DFT results

compound & symmetry & measured & method & result \\
\hline
Cd4B6O13 & I-43m & - & DFT-HSE06 & calculated least direct gap 4.32 eV; calculated band gap with spin-orbit coupling 4.19 eV \\
Cs4Fe2O5 & C2/c & - & r2SCAN+U & calculated least direct gap 3.00 eV \\
Mg2SeS & R-3m & - & DFT-HSE06 & calculated least direct gap 3.74 eV \\
AgCd2GaTe4 & I-42m & - & DFT-HSE06 & calculated least direct gap 1.39 eV \\
Cu2MgGeSe4 & I-42m & - & DFT-HSE06 & calculated least direct gap 1.28 eV; density 4.90 g/cm³; energy above competing phases -4 meV/atom \\
actinium mononitride (AcN) & P63mc & - & DFT-HSE06 & calculated least direct gap 1.57 eV; calculated band gap with spin-orbit coupling 0.84 eV \\
BGO (bismuth orthogermanate) & - & band gap 4.1 eV (eulytite, 298 K, approximate value) & DFT-HSE06 & calculated least direct gap 5.01 eV \\
SrMg2N2 & P-3m1 & - & DFT-HSE06 & calculated least direct gap 2.96 eV; calculated band gap with spin-orbit coupling 2.95 eV \\
Ag2HgGeSe2S2 & C2 & - & HSE06+D3 & calculated least direct gap 1.04 eV; calculated band gap with spin-orbit coupling 1.00 eV; density 6.24 g/cm³; energy above competing phases 19 meV/atom \\
LiV4O10 & P-1 & - & r2SCAN+U & calculated least direct gap 0.71 eV \\
Mg3Al9O15N & Pm & - & DFT-HSE06 & calculated least direct gap 5.83 eV \\
BaCaTi2O6 & I4mm & - & DFT-HSE06 & calculated least direct gap 3.59 eV \\
MgSnO3 & Cmcm & MgSnO3 (phase not stated): optical gap 3.38 eV (film, direct allowed, spray-deposited from 1:1 Mg:Sn solution, annealed at 500 C, Tauc plot) & DFT-HSE06 & calculated least direct gap 3.84 eV; calculated band gap with spin-orbit coupling 3.77 eV \\
ramsdellite titanium(IV) oxide & - & density 3.87 g/cm³ (TiO2-R (ramsdellite)); TiO2 (anatase, I41/amd): smallest direct gap 3.5 eV & DFT-HSE06 & calculated least direct gap 4.28 eV; density 3.89 g/cm³; energy above competing phases 62 meV/atom \\
BaLu2Te4 & Pnma & - & DFT-HSE06 & calculated least direct gap 1.33 eV \\
PbSnTe2 & R-3m & - & DFT-HSE06 & calculated least direct gap 0.67 eV \\
Ca9Sn3O2 & P-3m1 & - & DFT-HSE06 & calculated least direct gap 0.63 eV; calculated band gap with spin-orbit coupling 0.51 eV \\
α-niobium(IV) oxide & - & - & DFT-HSE06 & calculated least direct gap 1.64 eV \\
YBi3Si6O18 & P3 & - & r2SCANh & calculated least direct gap 5.13 eV; calculated band gap with spin-orbit coupling 4.79 eV; density 5.15 g/cm³; energy above competing phases 27 meV/atom \\
CaVO2 & R-3m & - & r2SCANh & calculated least direct gap 3.04 eV; density 4.44 g/cm³ \\
Y6Bi17NiO36 & P1 & - & DFT-HSE06 & calculated least direct gap 1.83 eV \\
Cu3Ta7O19 & P63/m & - & DFT-r2SCAN & calculated least direct gap 1.54 eV \\
3C-aluminium nitride & - & AlN (F-43m): smallest direct gap 5.93 eV (film, spectroscopic ellipsometry); AlN (hexagonal, P63mc): density 3.26 g/cm³ (theoretical) & DFT-HSE06 & calculated least direct gap 5.58 eV; density 3.27 g/cm³; energy above competing phases 26 meV/atom \\
CuGeAsTe & Pca21 & - & DFT-HSE06 & calculated least direct gap 0.37 eV \\